Computed values

formula	space group	system	functional	HSE06 κph(300 K) along the crystallographic c axis from the Peierls–Boltzmann equation [W/(m K)]	lab value
Li3TaTe4	P-43m	temperature: 300	HSE06	1.15	-
ordered MgSe0.75S0.25	P-43m, cubic	temperature: 300	HSE06	16.60	-
Li2O	I41/amd	temperature: 300, grain: 20	HSE06	13.16	-
tolovkite (IrSbS)	P213	temperature: 300	HSE06	30.51	-
hafnon (HfSiO4)	-	temperature: 300	HSE06	22.09	thermal conductivity = 13.3 W/(m K) (polycrystal, 97.6% dense, 303 K, laser flash and hot disk)
Re2SeS3	P-1	temperature: 300	HSE06+D3	11.98	-
CsCuO	I4/mmm	temperature: 300	HSE06	0.86	-
NaAgZn4Sc2O8	R-3m, rhombohedral	temperature: 300	HSE06	5.23	-
ordered Sn0.5Ge0.5O2	P2_1/c, monoclinic	temperature: 300	HSE06	20.31	-
V2O5	Pnma	temperature: 300	HSE06+D3	1.45	V2O5 (Pmmn): thermal conductivity = 4.4 W/(m K) (298 K)
Ag2CuTaS4	P-42m	temperature: 300	HSE06	3.54	-
Hf2Ti3GeO12	P-1, triclinic	temperature: 300	HSE06	2.44	-